Simulation summary

Formula & Space group & Case & Theory & Result & measured \\
\hline
2H-MoS2 & P63/mmc & temperature: 300 & r2SCAN+rVV10 & r2SCAN-BTE phonon thermal conductivity at room temperature, maximised over all directions 100.29 W/(m·K); average LTC at room temperature excluding isotope scattering, from r2SCAN Boltzmann transport calculations 81.77 W/(m·K); Γ$_{4ph}$/Γ$_{total}$ of heat-carrying phonons at room temperature (r2SCAN, BTE) 1.7 %; κ-weighted median phonon MFP (r2SCAN, BTE, 300 K) 158.0 nm; lattice thermal conductivity along the a axis at room temperature from the Boltzmann transport equation with r2SCAN 100.29 W/(m·K); lattice contribution to the thermal conductivity along b at room temperature (Boltzmann transport, r2SCAN meta-GGA) 100.29 W/(m·K) & thermal conductivity 105 W/(m K) (in the basal plane, 295 K, beam-offset time-domain thermoreflectance) \\
Mg$_{2}$Ga & Pnma & - & r2SCAN & enthalpy of formation -0.14 eV per atom & Mg2Ga (P-62c): formation enthalpy -35.1 kJ/mol (referred to solid Mg and solid Ga) \\
MgCd$_{2}$ZnSb$_{4}$ & Pc & temperature: 600, bands: hse06, carriers: holes, doping: 19 & strained cells' levels (r2SCAN, without spin-orbit coupling) & deformation potential constant for holes 1.0 eV & - \\
Cu$_{2}$ZnO$_{3}$ & I$\bar{4}$m2 & temperature: 300 & r2SCAN+U & r2SCAN+U BTE 4ph share of heat-carrying phonon scattering at room temperature 12.6 %; phonon mean free path at 50% cumulative lattice thermal conductivity at room temperature (BTE, r2SCAN+U) 44.5 nm; r2SCAN+U isotope effect P = κ$_{pure}$/κ$_{nat}$ − 1 on the lattice thermal conductivity at room temperature 4.2 % & - \\
YCu3Be2 & P6/mmm & - & r2SCAN & net magnetic moment μ 0.00 μ_B/atom & - \\
MgAl$_{2}$Zr$_{7}$N$_{11}$ & Cm & - & r2SCAN & enthalpy of formation -1.71 eV per atom & - \\
Tl$_{6}$TeO$_{12}$ & R$\bar{3}$ & - & r2SCANh & computed E$_{gap}$ 0.75 eV & - \\
VW & Cmmm & (061) surface & PBEsol & surface energy per unit area 3.61 J/m² & - \\